DFT results

Q: What does HSEsol give for the (010) facet of In4Sn5 (C2/m) (9.6 Å slab)?
A: The work function is 4.11 eV.

Task: estimate the r2SCAN+D3(BJ)-ATM result for a substitutional scandium impurity at the strontium site in tetragonal strontium hafnate (1-in-6 replacement).
Answer: net spin moment of the cell 1 μB and largest spin moment on one atom 0.683 μB

Q: What does DFT (PBEsol) give for neutral interstitial boron in SrAg3Se3 (R-3) (periodic cell with 28 atoms)?
A: The density of states within about 0.4 eV of the Fermi level is 0.306 states/eV per atom.

Task: estimate the MACE-MPA-0 (machine-learned potential) result for the (100) surface of Rb2TlBr3 (Immm) (9.5 Å film).
Answer: surface energy 0.19 J/m²

Task: estimate the DFT (r2SCAN) result for the (101) surface of Mg5Pt3 (I4/mcm) (11.7 Å film) (remark: doubtful).
Answer: density of states within about 0.2 eV of the Fermi level 0.405 states/eV per atom

Task: estimate the TASK result for the (010) facet of ZrSSe (Pnma) (5.8 Å slab).
Answer: electron affinity 3.69 eV

Q: What does hybrid DFT (HSE06) give for Zr4AuGa (P4/mcc)?
A: The density of states within about 0.4 eV of the Fermi level is 0.917 states/eV per atom.

Q: What does hybrid DFT (HSE06) give for a (010)-oriented film of Cd2HgTe3 (~14 Å thick ({110} of the parent cubic lattice), outermost Te replaced by Se)?
A: The electron affinity is 4.21 eV.

Q: What does DFT (r2SCAN) give for a neutral rhodium-on-palladium antisite in Y4Rh3Pd (P4/mmm) (periodic cell with 32 atoms)?
A: The mean outward shift of the defect site's first shell of neighbours is -0.028 Å and the largest shift of a host atom is 0.028 Å.

Task: estimate the SCAN0 result for Mg2TeSO8 (P-4m2).
Answer: onset of strong absorption (10 per μm) 7.476 eV, reflectance at 589 nm 2.338 %, refractive index at 589 nm 1.361, extinction coefficient at 589 nm 0.000, refractive index at 193 nm 1.531 and extinction coefficient at 193 nm 0.009

Q: What does DFT (r2SCAN) give for the (101) surface of CoAg2Cu2 (I4/mmm) (8.1 Å film)?
A: The calculated band gap is 0.00 eV.

Task: estimate the hybrid DFT (HSE06) result for the (010) facet of MnFe2Co8Ni (Cmm2) (15.7 Å slab).
Answer: calculated band gap 0.00 eV

Q: What does DFT (r2SCAN) give for the (11-20) facet of PdSe (palladium(II) selenide) (R3m) (10.6 Å slab)?
A: The mean distance to the nearest neighbour is 2.506 Å, the distance between the film's outermost nuclei is 9.138 Å and the shortest distance between two atoms is 2.478 Å.

Task: estimate the DFT (r2SCAN) result for Cu substituting for Ag (site 3 of 3) in Ag6Zn6Sn (C2/m) (1 in 12) (remark: doubtful: the cells may differ in a second way, such as a distortion that only some of them made, so their differences needn't come from the stated change).
Answer: substitution energy 0.14 eV

Task: estimate the MN15 result for Ag substituting for Mo in wolframite-type MgMoO4 (P2/c) (1 in 4) (remark: doubtful).
Answer: calculated widest gap near the Fermi level 2.785 eV
As measured, MgMoO4 (C2/m) has an optical gap of 4.97 eV (the energy at which the edge's Urbach tails converge, from 100 to 500 K, by optical absorption, on a single crystal).

Q: What does DFT (PBEsol) give for Hg substituting for Ag in La2AgP2O (C2/m) (1 in 6)?
A: The substitution energy is 0.58 eV.

Task: estimate the hybrid DFT (HSE06) result for the (11-20) facet of SnGe4Se4Te (R3m) (6.0 Å slab).
Answer: calculated band gap 1.15 eV

Task: estimate the PET-OMat-S (machine-learned potential) result for CuAg3Cd2Sn2Se8 (C2).
Answer: transverse speed of sound in a polycrystal 1.660 km/s and elastic Debye temperature 183.1 K

Q: What does DFT (r2SCAN) give for Cs4KRb3Cd8Sb4As4 (P1)?
A: The formation energy is -0.52 eV per atom.

Q: What does DFT (PBEsol) give for a substitutional titanium impurity at the copper site in CuO (cupric oxide) (P4_2/mmc) (1-in-16 replacement) (remark: doubtful: the cells may be in different spin or electronic states, so their differences needn't come from the stated change)?
A: The net spin moment of the cell is 0.031 μB.

Q: What does DFT (r2SCAN) give for CsRu2As2 (I4/mmm)?
A: The density of states within about 0.4 eV of the Fermi level is 0.712 states/eV per atom.

Task: estimate the DFT (r2SCAN) result for Ti4Pd2Si3Ge (Amm2).
Answer: transverse speed of sound in a polycrystal 3.939 km/s and elastic Debye temperature 528.5 K

Task: estimate the DFT (r2SCAN) result for a neutral missing antimony atom (site 2 of 5) in Ga6PSb5 (Pm) (relative to the pure elements, supercell of 24 atoms).
Answer: formation energy 2.82 eV

Task: estimate the HSE06+D3(BJ) result for a neutral Hf interstitial in Hf2TaS5Te (P3m1) (36-atom cell, from the pure elements) (remark: doubtful: it includes the strain energy of another functional's geometry).
Answer: formation energy -2.35 eV